[PET-MAD-S 1.6+D3(BJ) (machine-learned potential)] LaH2I (R-3m), +3% shear strain between [11-20] and [1-100] (remark: without LO-TO splitting): top optical phonon = 1037 cm⁻¹
[HISS] MgVO3 (Cmcm), uniaxial strain ε = -2% along [001] (remark: without LO-TO splitting): top optical phonon = 1045 cm⁻¹
[GGA-PBEsol] Sn2PbSiO8 (C2/m) (remark: without LO-TO splitting): top optical phonon = 754 cm⁻¹
[rev-vdW-DF2] GePbC3 (R-3m) (remark: without LO-TO splitting): top optical phonon = 1060 cm⁻¹
[r2SCAN meta-GGA] Sr2Bi2O7 (Imma), biaxially strained by +0.5% in the (010) plane (remark: without LO-TO splitting): top optical phonon = 674 cm⁻¹
[r2SCAN meta-GGA] ZrTiSi2O8 (C222) (remark: without LO-TO splitting): top optical phonon = 903 cm⁻¹
[PET-OMat-S (machine-learned potential)] TiW2Ir (P42/mmc) (remark: without LO-TO splitting): top optical phonon = 370 cm⁻¹
[r2SCAN meta-GGA] SrPb5S6 (C2/m), at 1.5 GPa (remark: without LO-TO splitting): top optical phonon = 245 cm⁻¹
[r2SCAN meta-GGA] B2 PdIn, uniaxial strain ε = -1.6% along [110] (remark: without LO-TO splitting): top optical phonon = 149 cm⁻¹
[GGA-PBEsol] lutetium orthoarsenate (LuAsO4) (P4/nbm) (remark: without LO-TO splitting): top optical phonon = 788 cm⁻¹ [experiment: LuAsO4 (I41/amd): highest zone-centre phonon 905 cm⁻¹ (polarised Raman)]
[PET-OMat-S (machine-learned potential)] Ca3BSbO3 (P63/mmc) (remark: without LO-TO splitting): top optical phonon = 1227 cm⁻¹
[GGA-PBEsol] Y2In2GaN5 (R-3m) (remark: without LO-TO splitting): top optical phonon = 577 cm⁻¹
[r2SCAN meta-GGA] ZrTi3Mo6Cr2 (R3m) (remark: without LO-TO splitting): top optical phonon = 359 cm⁻¹
[DFT-LDA] orthorhombic-II zirconium oxide (remark: without LO-TO splitting): top optical phonon = 694 cm⁻¹ [experiment: ZrO2 (monoclinic, P21/c): highest zone-centre phonon 753 cm⁻¹ (powder, Raman spectroscopy)]
[GGA-PBEsol] Al8NP7 (P-4m2), under an applied pressure of 6 GPa (remark: without LO-TO splitting): top optical phonon = 593 cm⁻¹
[HSEsol] AgZrRuRh (F-43m) (remark: without LO-TO splitting): top optical phonon = 183 cm⁻¹
[GGA-PBEsol] BaAg2As2 (I4/mmm), fixed BaAg2Si2 cell (remark: without LO-TO splitting): top optical phonon = 244 cm⁻¹
[r2SCAN meta-GGA] β-elemental tin, uniaxial strain ε = -3.6% along [100] (remark: without LO-TO splitting): top optical phonon = 126 cm⁻¹ [experiment: unstrained Sn (beta-Sn, body-centred tetragonal, I41/amd): highest zone-centre phonon 125.1 cm⁻¹ (300 K, Raman scattering)]
[PET-OMat-S (machine-learned potential)] ScB3N4 (P-4m2) (remark: without LO-TO splitting): top optical phonon = 1092 cm⁻¹
[r²SCAN+D3(BJ)] antimony sulfide bromide (SbSBr) (C2/m), under an applied pressure of 4 GPa (remark: without LO-TO splitting): top optical phonon = 331 cm⁻¹
[rVV10] mercuric selenide (HgSe) (Pnma), biaxially strained by -2.25% in the (100) plane (remark: without LO-TO splitting): top optical phonon = 186 cm⁻¹ [experiment: unstrained HgSe (F-43m): highest zone-centre phonon 132 cm⁻¹ (far-infrared reflectivity)]
[WC] YAgF4 (P4/mmm) (remark: without LO-TO splitting): top optical phonon = 414 cm⁻¹
[r2SCAN meta-GGA] CuHg2BS4 (I-4), under uniaxial strain of +1.5% in the [100] direction, other dimensions fixed (remark: without LO-TO splitting): top optical phonon = 587 cm⁻¹
[GGA-PBEsol] V6In2N (Fm-3m) (remark: without LO-TO splitting): top optical phonon = 557 cm⁻¹
[GGA-PBEsol] Zn3Be3Se5Te (P3m1) (remark: without LO-TO splitting): top optical phonon = 548 cm⁻¹
[PET-OMat-S (machine-learned potential)] ferroelectric lithium metatantalate, under uniaxial strain of +3% in the [0001] direction, other dimensions fixed (remark: without LO-TO splitting): top optical phonon = 868 cm⁻¹
[GGA-PBEsol] Cd4SSeTe2 (P-42m), shear strain of +4.5% between the [001] and [100] directions (remark: without LO-TO splitting): top optical phonon = 242 cm⁻¹
[MACE-MPA-0 (machine-learned potential)] Na2Cu2ZrTe4 (C2/m) (remark: without LO-TO splitting): top optical phonon = 156 cm⁻¹
[r2SCAN meta-GGA] Ba2AgCuTe2F2 (P-4m2), under an applied pressure of 2 GPa (remark: without LO-TO splitting): top optical phonon = 255 cm⁻¹
[DFT-LDA] CdHe2TiF6 (Fm-3m) (remark: without LO-TO splitting): top optical phonon = 691 cm⁻¹
[r²SCAN+D3(BJ)] LaSb2O4Br (P4/mmm) (remark: without LO-TO splitting): top optical phonon = 528 cm⁻¹
[PET-MAD-S 1.6 (machine-learned potential)] stannite copper cadmium tin selenide (I-42m), uniaxial strain ε = +3% along [001] (remark: without LO-TO splitting): top optical phonon = 215 cm⁻¹